## BSe [#42]
r2SCAN+D3(BJ) results
cell volume per atom: 16.4 Å^3/atom

## Sc6Bi2SbTe3 [C2/m], -3% biaxial strain in the (001) plane
PET-MAD-S 1.6 (machine-learned potential) results
cell volume per atom: 25.3 Å^3/atom

## PdO<sub>2</sub>F [#20]
DFT (r2SCAN) results
cell volume per atom: 11.5 Å^3/atom

## Dy2Si2O7 [C2/m]
MS1 results
cell volume per atom: 13.2 Å^3/atom
lab value: Dy2Si2O7 (P-1): volume 12.03 Å³/atom (293 K, diffraction)

## L10 VRh, at a pressure of 9 GPa
hybrid DFT (HSE06) results
cell volume per atom: 12.8 Å^3/atom
lab value: VRh (P4/mmm) at ambient pressure: volume 13.58 Å³/atom (diffraction)

## A15 V<sub>3</sub>Sn [#223]
hybrid DFT (HSE06) results
cell volume per atom: 14.8 Å^3/atom
lab value: volume 15.39 Å³/atom (diffraction)

## ordered Ge<sub>0.5</sub>Sn<sub>0.5</sub>S<sub>0.5</sub>Te<sub>0.5</sub> [#123], at a pressure of 4 GPa
SCAN results
cell volume per atom: 24.4 Å^3/atom

## Ta5Nb3Mn4In4 [I4mm], at 7.5 GPa
DFT (LDA) results
cell volume per atom: 15.5 Å^3/atom

## orthorhombic CaZrO<sub>3</sub>, ε_[010] = -0.8%, uniaxial
DFT (PBEsol) results
cell volume per atom: 12.7 Å^3/atom
lab value: unstrained CaZrO3 (Pnma): volume 12.87 Å³/atom (diffraction)

## GdPt<sub>3</sub>Ge [#99]
DFT (PBEsol) results
cell volume per atom: 18.4 Å^3/atom

## Au<sub>2</sub>Pb<sub>3</sub> [#194], -0.5% equibiaxial strain in (0001)
hybrid DFT (HSE06) results
cell volume per atom: 27.0 Å^3/atom

## Ta<sub>4</sub>Pd [#87], at a pressure of 7.5 GPa
PET-OMat-S (machine-learned potential) results
cell volume per atom: 17.0 Å^3/atom